Computed values

MACE-MPA-0 (machine-learned potential) predicts that AgCuSnBi (space group P3m1) has a ΔH<sub>f</sub> of 0.05 eV per atom.
rev-vdW-DF2 predicts that SnPbSeTe (space group R3m) (-2.4% [0001] uniaxial strain) has a ⟨ε<sub>⊥</sub>⟩ of 0.839 %.
MACE-MPA-0 (machine-learned potential) predicts that SnSb<sub>7</sub> (space group R3m) has an elastic tensor component C<sub>44</sub> of 5.57 GPa, a Poisson's ratio (Hill) of 0.361, a longitudinal sound velocity v<sub>l</sub> (polycrystalline) of 2.719 km/s, an isotropic aggregate V<sub>S</sub> of 1.268 km/s and a θ<sub>D</sub> from elastic constants of 133.5 K.
HSEsol gives SrPbTi<sub>2</sub>O<sub>6</sub> (space group Fm-3m) a theoretical VBM–CBM gap of 3.11 eV. Measurements on Pb0.5Sr0.5TiO3 (alloy) find an optical gap of 3.55 eV (film).
PBE+D3 gives copper(II) chloride (CuCl<sub>2</sub>) (space group P4/mmm) (remark: doubtful) a density of states N(E) averaged over approximately E<sub>F</sub> ± 0.2 eV of 0.541 states/eV per atom.
LDA gives wurtzite mercury selenide (space group P6<sub>3</sub>mc) (remark: without LO-TO splitting) a highest phonon wavenumber at q = 0 (without LO–TO splitting) of 183 1/cm. Experiment gives HgSe (F-43m) a highest zone-centre phonon of 132 cm⁻¹ (far-infrared reflectivity).
PBEsol+D3 predicts that ordered AlTe<sub>0.5</sub>Se<sub>0.25</sub>S<sub>0.25</sub> (space group P3m1) has a theoretical VBM–CBM gap of 0.73 eV.
rev-vdW-DF2 gives α-GeSe (space group Pnma) a length of lattice vector a of 11.00 Å, a lattice constant b of 3.891 Å, a c-axis lattice parameter of 4.382 Å, a mass density of 5.368 g cm⁻³ and an average nearest-neighbor distance ⟨d<sub>NN</sub>⟩ of 2.589 Å. Experiment gives it a = 10.818, b = 3.833, c = 4.388 Å (powder XRD, on the paper's own axes) and a density of 5.6 g/cm³.
RPBE predicts that Li<sub>2</sub>AgAl (space group Fm-3m) has a softest optical mode frequency at q = 0 (negative if unstable) of 128.6 1/cm.
PBEsol predicts that cesium hexafluorobromate (CsBrF<sub>6</sub>) (space group R-3) (-2.25% [0001] uniaxial strain) has a length of lattice vector a of 8.002 Å, a c-axis lattice parameter of 7.812 Å, a mass density of 3.758 g cm⁻³, an average nearest-neighbor distance ⟨d<sub>NN</sub>⟩ of 2.039 Å, a minimum distance from Cs to its nearest neighbors of 3.149 Å and a longest Cs–neighbour distance in the first coordination sphere of 3.191 Å. In experiments on unstrained CsBrF6 (R-3), a = 7.799, c = 7.963 Å (diffraction).
r²SCAN gives LiBiV<sub>2</sub>O<sub>7</sub> (space group C2) (+1.6% [001] uniaxial strain) a hole effective mass (harmonic mean over directions) of 1.357 mₑ.
PBE gives SnReS<sub>4</sub> (space group P-6m2) (1 GPa) a density of states N(E) averaged over approximately E<sub>F</sub> ± 0.2 eV of 0.397 states/eV per atom.